[PET-OMat-S (machine-learned potential)] orthorhombic B₄NiTi (space group Cmmm, no. 65): bulk modulus = 226 GPa
[GFN1-xTB (tight binding)] rhombohedral As₂B₅P₂Sb (space group R3m, no. 160): transverse speed of sound in a polycrystal = 4.941 km/s, elastic Debye temperature = 685.1 K
[PET-OMat-S (machine-learned potential)] orthorhombic ordered Al₀.₅In₀.₅P₀.₇₅Sb₀.₂₅ (space group Pmm2, no. 25): longitudinal speed of sound in a polycrystal = 5.065 km/s, transverse speed of sound in a polycrystal = 2.834 km/s, elastic Debye temperature = 318.9 K
[SevenNet-0 (machine-learned potential)] trigonal F₆LiRu (space group P312, no. 149): elastic constant C44 = 4.91 GPa, Poisson's ratio (Hill average) = 0.339, longitudinal speed of sound in a polycrystal = 3.142 km/s, transverse speed of sound in a polycrystal = 1.551 km/s, elastic Debye temperature = 220.2 K
[HSE06 hybrid DFT] trigonal CaLa (space group P3̄m1, no. 164): density of states within about 0.2 eV of the Fermi level = 1.129 states/eV per atom, mean Fermi velocity = 2.940 10⁵ m/s
[HSE06 hybrid DFT] rhombohedral ordered Hg₀.₅Zn₀.₅Te (space group R3m, no. 160): calculated band gap = 0.7 eV
[SOGGA] orthorhombic Ba₂CuP₂Pd (space group Amm2, no. 38): volume = 23 Å³/atom
[WC] Gd3ScO (space group Pm-3m), at 3 GPa (remark: not the ground state): density of states within about 0.2 eV of the Fermi level = 0.939 states/eV per atom, spin polarisation near the Fermi level = -28.01 %, largest spin moment on one atom = 6.978 μB
[r²SCAN+D4] Cd2InPN4 (space group Pmn21) (remark: doubtful): static dielectric constant = 12
[DFT-LDA] trigonal GaHKP (space group P3m1, no. 156): formation energy = -0.5 eV/atom
[HSE06 hybrid DFT] zircon LuO₄V, biaxially strained by +1.6% in the (001) plane: volume = 13 Å³/atom; vs expt.: unstrained LuO4V (I41/amd): volume = 12.80 Å³/atom (298 K, diffraction)
[PET-OMat-S (machine-learned potential)] rhombohedral B₂GaO₆Sr (space group R3̄, no. 148), biaxially strained by +0.5% in the (0001) plane: energy relative to the unstrained cell = 0.410 meV/atom, mean in-plane stress, positive in tension = 1.110 GPa
[GW (G0W0 from r²SCAN)] tetragonal ordered Mg₀.₅Zn₀.₅O (space group I4₁/amd, no. 141), biaxially strained by -1.5% in the (001) plane: calculated band gap = 4.1 eV; vs expt.: Mg0.5Zn0.5O (alloy): band gap = 4.5 eV (film, metastable solid solution)
[r2SCAN meta-GGA] tetragonal AuMgZr₂ (space group P4mm, no. 99), using the MgZr₂Rh cell parameters: density of states within about 0.2 eV of the Fermi level = 0.477 states/eV per atom, mean Fermi velocity = 4.290 10⁵ m/s, Drude plasma energy (mean over directions) = 3.743 eV, Drude plasma energy (in the basal plane) = 3.887 eV, Drude plasma energy (along c) = 3.438 eV, resistivity times mean free path, ρλ (mean over directions) = 19.68 10⁻¹⁶ Ω m²
[PET-OMAD-S (machine-learned potential)] zinc-blende GaSb (space group F-43m), at 3 GPa: bulk modulus = 62 GPa; vs expt.: GaSb (F-43m) at ambient pressure: bulk modulus = 56.35 GPa (298 K, ultrasonic wave velocities)
[HSE06 hybrid DFT] SrAg5 (space group P6/mmm), -3% biaxial strain in the (11-20) plane: density of states within about 0.2 eV of the Fermi level = 0.320 states/eV per atom, energy relative to the unstrained cell = 12.78 meV/atom, mean in-plane stress, positive in tension = -3.012 GPa
[r2SCAN meta-GGA] tetragonal BaInMgPt₂ (space group I4̄m2, no. 119): density of states within about 0.2 eV of the Fermi level = 0.462 states/eV per atom, Drude plasma energy (mean over directions) = 4.697 eV, Drude plasma energy (in the basal plane) = 4.738 eV, Drude plasma energy (along c) = 4.612 eV, resistivity times mean free path, ρλ (mean over directions) = 15.33 10⁻¹⁶ Ω m², resistivity times mean free path, ρλ (in the basal plane) = 14.40 10⁻¹⁶ Ω m²
[HSE06 hybrid DFT] hexagonal Hg₃Pt₂Sr (space group P6/mmm, no. 191), applied [0001]–[112̄0] shear of +3.38% (remark: without LO-TO splitting): highest zone-center phonon frequency = 165 cm-1
[DFT (PBEsol)] orthorhombic Cd₂Co₄InMn (space group Pmmm, no. 47): bulk modulus = 142 GPa
[r2SCAN meta-GGA] hexagonal GeInN₂Zr₄ (space group P6̄m2, no. 187): resistivity from phonons at 300 K (in the basal plane) = 29.88 μΩ cm, resistivity from phonons at 300 K (along c) = 79.28 μΩ cm, electron-phonon coupling constant λ = 0.539, electrons' mean free path at 300 K = 4.693 nm
[DFT (PBEsol)] tetragonal AlScZr₂ (space group P4/mmm, no. 123) (remark: doubtful): mean Fermi velocity = 2.315 10⁵ m/s
[DFT (PBEsol)] rhombohedral FeO₃Sc (space group R3̄c, no. 167) (remark: doubtful): volume = 9 Å³/atom
[HSE06+BSE] trigonal Al₂GaN₃ (space group P3̄m1, no. 164), P = 12 GPa: refractive index at 589 nm with excitons = 2.397; vs expt.: Al2GaN3 (alloy, P63mc): refractive index = 2.211 (film, along c, prism coupling at 632.8 nm)
[DFT (PBEsol)] tetragonal Au₃Nb (space group P4/nmm, no. 129): density of states within about 0.2 eV of the Fermi level = 0.758 states/eV per atom